CuC3N3H4Cl (P-1): theory against experiment

Volume: expt.: 11.39 Å³/atom (203 K, diffraction) | calculated: r2SCAN+rVV10 10.74 Å³/atom